crystal & symmetry & system & measured & theory & remark & bulk modulus B$_{0}$ [GPa] \\
\hline
orthorhombic CuAl$_{5}$ & #38 & - & - & EAM (force field) & doubtful: it relaxed to a cell whose proportions differ from the given one's by over 8% & 91 \\
L12 AuCu3 & Pm-3m & on the lattice of PdCu3 & unstrained AuCu3 (Pm-3m): bulk modulus 152 GPa & PET-OMAD-S (machine-learned potential) & - & 202 \\
rhombohedral silver chromium disulfide (AgCrS$_{2}$) & #160 & - & - & DFT-PBE & - & 78 \\
tetragonal Bi$_{2}$OSe$_{2}$ & #129 & - & - & PBE+D3(BJ) & - & 64 \\
tellurium-I & - & - & bulk modulus 23.02 GPa (hexagonal) & vdW-DF-cx & - & 37 \\
fcc ruthenium & - & - & Ru (hcp, P63/mmc): bulk modulus 327 GPa & DFT-PBE & - & 309 \\
tetragonal VCu$_{2}$Ge & #123 & - & - & SevenNet-l3i5 (machine-learned potential) & - & 156 \\
tetragonal CLLC (Cs$_{2}$LiLaCl$_{6}$) & #123 & - & - & PET-MAD-S 1.6 (machine-learned potential) & - & 20 \\
orthorhombic SnGe$_{2}$SiO$_{8}$ & #65 & - & - & rigid-ion Morse (force field) & - & 265 \\
monoclinic HfTaTi$_{2}$Si$_{4}$ & #6 & - & - & PET-OMAD-S (machine-learned potential) & - & 158 \\
orthorhombic CGeSi$_{4}$ & #44 & - & - & GFN1-xTB (tight binding) & - & 111 \\
CsCl-type RuSi & Pm-3m & - & - & SevenNet-l3i5 (machine-learned potential) & - & 278 \\
TiSiO4 & P21 & - & - & MACE-MPA-0 (machine-learned potential) & - & 13 \\
trigonal selenium & - & - & bulk modulus 9.1 GPa (hexagonal, 298 K) & revPBE+D3(BJ) & - & 35 \\
R8 germanium & - & - & Ge (diamond cubic, Fd-3m): bulk modulus 77 GPa & PET-OMAD-S (machine-learned potential) & - & 58 \\
delta-hafnium nitride & - & - & bulk modulus 306 GPa (rock salt) & DFT-r2SCAN & - & 291 \\
trigonal Al$_{2}$AsBi & #156 & - & - & PET-OMat-S (machine-learned potential) & - & 48 \\
alpha-tin & #227 & - & bulk modulus 42.6 GPa (α (diamond cubic)) & revPBE & - & 34 \\
face-centered cubic rhodium & - & - & bulk modulus 280.1 GPa (fcc) & GFN1-xTB (tight binding) & - & 194 \\
LiBiO3 & R3c & - & - & MACE-MPA-0 (machine-learned potential) & - & 80 \\
CsCl-type LaHg & #221 & - & - & revPBE+D3(BJ) & - & 54 \\
marcasite-type ruthenium diantimonide & - & - & - & DFT-PBEsol & - & 132 \\
cubic titanium dichloride (TiCl$_{2}$) & #225 & - & - & DFT-PBEsol & - & 66 \\
zinc-blende SiGe & - & - & - & PET-OMat-S (machine-learned potential) & - & 72 \\